Simulation summary

1. MgZn3O4 in P3m1, -2% uniaxial strain along [0001]: HSE06@PBE calculated electronic band gap 2.93 eV [lab value: Mg0.25Zn0.75O (alloy, wurtzite, P63mc): band gap = 3.8 eV (film, 300 K, optical absorption)]
2. BaO in Pbcm, on the lattice of PbO: optB88-vdW calculated electronic band gap 1.78 eV [lab value: unstrained BaO (Fm-3m): band gap = 4.2 eV (single crystal)]
3. ZnCr$_2$O$_4$ in I4$_1$/amd, biaxial ε$_∥$ = +2.25%, (001) plane: LDA+U calculated electronic band gap 1.97 eV
4. Ga$_2$B$_2$N$_3$As in Pmm2, at a pressure of 1 GPa: HSE06@PBE calculated electronic band gap 1.60 eV